Q: What does PBEsol give for a Nb substitutional on Sn in cobalt distannide (CoSn2) (space group I4/mcm) (substituted fraction x = 1/16)?
A: The energy of substitution is 0.4 eV.

Task: estimate the EAM (force field) result for ZrTiPd6 (space group P63/mmc).
Answer: average volume per atom 16 Å^3/atom

Q: What does PBEsol give for the SrIrRh2Ga4 (10-10) surface (space group R-3m) (thickness t = 4.8 Å)?
A: The DOS near E_F (about ±0.2 eV) is 0.635 states/eV per atom.

Task: estimate the LDA result for CaNiIn4 (space group Cmcm).
Answer: DOS near E_F (about ±0.4 eV) 0.405 states/eV per atom

Task: estimate the HSE06 result for the (110) surface of V2Rh3 (space group Immm) (4.3 Å film) (remark: doubtful: it includes the strain energy of another functional's geometry).
Answer: surface energy 2.1 J m-2

Q: What does r2SCAN give for the SrGaAlSe4 (101) surface (space group P4/nbm) (thickness t = 7.2 Å)?
A: The E_vac − E_CBM is 3.5 eV.

Q: What does r2SCAN give for the neutral Rb vacancy (site 1 of 2) in Rb2ThSnS4 (space group P2/m) (32-atom simulation cell)?
A: The mean outward displacement of first-shell atoms from the defect site is 0.088 angstrom and the displacement d_max of the most displaced host atom is 0.114 angstrom.

Q: What does PBEsol give for a slab model of the (100) surface of Au2Cu8Si (about 13 Å thick, orientation given in the ordered crystal's axes, with silver in place of the outermost gold)?
A: The E_vac − E_F is 4.3 eV.

Q: What does r2SCAN+D3(BJ)-ATM give for the MgY4Zn2Al (10-10) surface (space group R-3m) (thickness t = 7.3 Å)?
A: The DOS near E_F (about ±0.2 eV) is 0.991 states/eV per atom.

Task: estimate the PBEsol+DMFT result for the (110) surface of MnCu2Al Heusler alloy (space group Fm-3m) (6.2 Å film).
Answer: maximum dynamically screened moment of a d shell in the paramagnetic state 3.640 μB and maximum instantaneous local moment of a d shell 3.752 μB

Task: estimate the DD-RSH-CAM result for Ge substituting for O (site 3 of 4) in beta-Sr2SiO4 (space group P21/c) (1 in 16).
Answer: theoretical largest spacing between adjacent energy levels near the Fermi level 3.660 eV and theoretical ε(lowest unoccupied) − ε(highest occupied) 3.660 eV

Task: estimate the HSE06 result for a neutral N vacancy in ScTiSnN (space group P63mc) (32-atom cell, from the pure elements) (remark: doubtful: it includes the strain energy of another functional's geometry).
Answer: E_form 4.4 eV

Task: estimate the LDA result for a Mn substitutional on Ni in WNiAl2 (space group Fm-3m) (25% Mn-doped) (remark: doubtful).
Answer: total magnetic moment per cell 3.321 μB

Q: What does LDA give for the ordered Ti2Ga0.5Al0.5N (11-20) surface (space group P-6m2) (thickness t = 4.5 Å)?
A: The DOS near E_F (about ±0.2 eV) is 0.593 states/eV per atom.

Task: estimate the r2SCAN result for Sn substituting for Sb (5-fold site) in La2Pd4AgSb3 (space group C222) (1 in 9).
Answer: DOS near E_F (about ±0.4 eV) 0.411 states/eV per atom

Task: estimate the r2SCAN result for wurtzite InN (space group P63mc).
Answer: average volume per atom 16 Å^3/atom
When InN (P63mc) is measured, the volume is 15.39 Å³/atom (diffraction).